Simulation summary

fluorite-type PtSn$_{2}$
functional: PBEsol
density of states within about 0.4 eV of the Fermi level: 0.368 states/eV per atom

Zr-Nb-Au compound Zr$_{4}$NbAu$_{3}$ (P4/mmm, no. 123), Cd$_\text{Au}$ center (8-fold site), sublattice concentration 1/12
functional: PBEsol
substitution energy: 0.86 eV

Ag2Cu3 (P4/mmm)
functional: MEAM (force field)
lowest optical phonon at the zone centre (negative if imaginary): 45.09 cm⁻¹

Cu-Ag-Au-Al compound Cu$_{2}$Ag$_{4}$Au$_{2}$Al (Cm, no. 8)
functional: PBEsol
volume: 15.4 Å³ per atom

PtGaGe (platinum gallium germanide) (F$\bar{4}$3m, no. 216), Va$_\text{Ga}^{×}$ center, 24-atom host supercell
functional: r2SCAN
remark: doubtful
density of states within about 0.4 eV of the Fermi level: 0.387 states/eV per atom

CdHg2ZnTe4 (P-4m2)
functional: evGW0@r²SCAN
computed widest gap near the Fermi level: 0.692 eV
computed gap between filled and empty levels: 0.692 eV

TlCdBr$_{3}$ (thallium cadmium bromide) (Pnma, no. 62), (001) surface plane, 15.2 Å slab
functional: HSE06
computed band gap: 3.71 eV

Ni$_{3}$C (nickel carbide) (P6$_{3}$22, no. 182), (11$\bar{2}$0) surface plane, 9.0 Å slab
functional: PET-OMat-S (machine-learned potential)
surface energy: 2.26 J/m²

ordered InTe$_{0.5}$S$_{2.5}$ (P1, no. 1)
functional: PBEsol
volume: 27.6 Å³ per atom

YCuZn (P-62m), (10-10) surface, 12.2 Å film
functional: r2SCAN
work function: 3.18 eV

Sc$_{2}$In$_{2}$AlN$_{5}$ (scandium indium aluminum nitride) (R$\bar{3}$m, no. 166), Hf$_\text{Sc}$ center, sublattice concentration 1/8
functional: SevenNet-l3i5 (machine-learned potential)
substitution energy: 0.09 eV

Cr-Ag compound CrAg$_{8}$ (I4/mmm, no. 139), (001) surface plane, 4.1 Å slab
functional: HSE06
largest spin moment on one atom: 4.394 μB

Mg-Au-Ag-Al compound MgAu$_{2}$AgAl$_{2}$ (P$\bar{3}$m1, no. 164), (10$\bar{1}$0) surface plane, 3.9 Å slab
functional: BLYP
remark: doubtful: it includes the strain energy of another functional's geometry
surface energy: 0.67 J/m²

Sc$_{3}$ZnC (scandium zinc carbide) (Cmcm, no. 63)
functional: r2SCAN
volume: 18.0 Å³ per atom

Cr$_{2}$Nb$_{2}$C$_{3}$Si (P3m1, no. 156), Sn$_\text{Si}$ center (12-fold site), 25% Sn-doped
functional: r2SCAN
lattice constant a: 3.095 Å
lattice constant c: 22.53 Å
mean distance from the doped site to its 12 nearest neighbours: 3.048 Å
change in volume per atom: 2.013 %

Y$_{3}$PbC (yttrium lead carbide) (Pm$\bar{3}$m, no. 221), Bi$_\text{Pb}$ center, sublattice concentration 1/8
functional: HSE06
substitution energy: 0.13 eV

Ag$_{3}$O$_{4}$ (silver oxide), thin (010)-oriented layer, about 9 Å thick, with sulfur in place of the outermost oxygen
functional: PBEsol
mean distance to the nearest neighbour: 2.066 Å
height between the outermost atoms: 8.678 Å
distance from a replaced site to the nearest atom of the rest of the film: 2.282 Å

Hf$_{2}$SnGeO$_{8}$ (Pm, no. 6), Cl$_\text{O}$ center (site 5 of 8), sublattice concentration 1/16
functional: SevenNet-l3i5 (machine-learned potential)
substitution energy: 3.80 eV

In$_{2}$Ga$_{4}$AsSb$_{5}$ (P3m1, no. 156), Sn$_\text{Sb}$ center (site 3 of 5), sublattice concentration 1/15
functional: HSE06
remark: doubtful: it includes the strain energy of another functional's geometry
substitution energy: 0.83 eV

CdHgZn$_{2}$Te$_{4}$ (cadmium mercury zinc telluride) (Pmm2, no. 25)
functional: r2SCAN
lattice constant a: 4.471 Å
lattice constant b: 8.926 Å
lattice constant c: 6.377 Å

Ba-Au-In-Sn compound BaAu$_{2}$InSn (P4/nmm, no. 129), (110) surface plane, 4.9 Å slab
functional: r2SCAN
surface energy: 0.61 J/m²

Hf$_{2}$WSi$_{3}$C$_{6}$ (P3m1, no. 156), C$_\text{Si}^{×}$ center (site 2 of 3), 36-atom simulation cell, with respect to the elemental phases
functional: PET-OMAD-S (machine-learned potential)
formation energy: 4.36 eV

Au-Ag compound Au$_{5}$Ag (P4/mmm, no. 123), N$_\text{i}^{×}$ center, 24-atom host supercell
functional: PBEsol
density of states within about 0.4 eV of the Fermi level: 0.334 states/eV per atom

La-Ti-Pd compound La$_{3}$TiPd$_{12}$ (P4/mmm, no. 123), Va$_\text{Pd}^{×}$ center (site 3 of 5), 32-atom simulation cell, with respect to the elemental phases
functional: r²SCAN+SOC
remark: doubtful: it includes the strain energy of another functional's geometry
formation energy: 1.39 eV

CaAlSi (calcium aluminum silicide) (I4$_{1}$md, no. 109), (100) surface plane, 6.3 Å slab
functional: LDA
density of states within about 0.2 eV of the Fermi level: 0.711 states/eV per atom

Ba-Sr-Ir-Ga compound BaSrIrGa (R3m, no. 160), (11$\bar{2}$0) surface plane, 8.7 Å slab
functional: r2SCAN
work function: 2.68 eV

ZrReS$_{4}$ (zirconium rhenium sulfide), 2D sheet
functional: r2SCAN
work function: 5.81 eV

Pt-Ni-Cu-Al compound PtNiCu$_{2}$Al$_{6}$ (P3m1, no. 156), In$_\text{Al}$ center (site 6 of 6), sublattice concentration 1/24
functional: LDA
density of states within about 0.4 eV of the Fermi level: 0.202 states/eV per atom

Al3PAs2 (Cmc21), (010) surface, 10.3 Å film
functional: TASK
computed smallest direct gap: 2.674 eV

Sr-La-Ag compound SrLa$_{4}$Ag$_{5}$ (P4/mmm, no. 123), (110) surface plane, 8.0 Å slab
functional: PBEsol
remark: doubtful: the cells may differ in a second way, such as a distortion that only some of them made, so their differences needn't come from the stated change
work function: 2.96 eV

Hf$_{2}$InTe$_{4}$ (hafnium indium telluride) (P2/m, no. 10), Va$_\text{Te}^{×}$ center (5-fold site), 28-atom simulation cell, with respect to the elemental phases
functional: r2SCAN
formation energy: 2.19 eV

antiferrodistortive SrTiO$_{3}$, Pd$_\text{Ti}$ center, sublattice concentration 1/8
functional: PBEsol
computed widest gap near the Fermi level: 1.243 eV
computed gap between filled and empty levels: 1.243 eV
lab value: SrTiO3 (perovskite, I4/mcm): band gap = 3.25 eV (single crystal, 8 K, time-gated photoluminescence)